Computed values

Formula; Symmetry; System; Theory; Atomic volume [Å³/atom]; measured
TiNiSi; P-62m; -; SCAN+rVV10; 12.8; TiNiSi (Pnma): volume 13.19 Å³/atom (diffraction)
SnGe12Si3; P3m1; +1.5% biaxial strain in the (0001) plane; PBEsol; 23.4; -
orthorhombic FeSn; Cmmm; -; HSE06; 19.3; FeSn (P6/mmm): volume 18.15 Å³/atom (diffraction)
GaAl3As2PSb; Cm; -; PBEsol; 23.6; -
cubic Cu3Co; Pm-3m; -; PET-OMat-S (machine-learned potential); 11.6; -
tetragonal RbAuC2; P42/mmc; -; HSE06; 28.1; -
monoclinic RbBr2; C2/m; -; PBEsol; 39.0; -
Si; Ia-3; -; PBEsol; 18.0; volume 18.26 Å³/atom (diffraction)
monoclinic MgPb2SnS4; C2/m; at 3 GPa; PBEsol; 22.2; -
rhombohedral Al2B; R-3m; -; PET-OMAD-S (machine-learned potential); 12.7; -
L12 Ni3Ge; -; -; r2SCAN+rVV10; 10.9; -
PbO2; I4/m; -; PBEsol; 17.8; PbO2 (P42/mnm): volume 13.88 Å³/atom (diffraction)
tetragonal Ba2MoO4; I4/mmm; -; r2SCAN; 15.5; -
triclinic CuNb2S5O; P1; +1.5% uniaxial strain along [010]; PET-OMAD-S (machine-learned potential); 20.4; -
orthorhombic Sc2Mg; Cmcm; -; r2SCAN; 23.9; -
rhombohedral Al4C3; R-3m; -; BLYP; 11.9; volume 11.42 Å³/atom (diffraction)